Computed values

[r2SCAN+rVV10] CsPbBiBr6 [P312]: formation energy = -1.2 eV/atom
[r2SCAN+rVV10] PON [P1]: formation energy = -1.2 eV/atom [experimental value: PON (alloy, I-42d): formation enthalpy = -371.7 kJ/mol (298 K, high-temperature solution calorimetry in sodium molybdate melt)]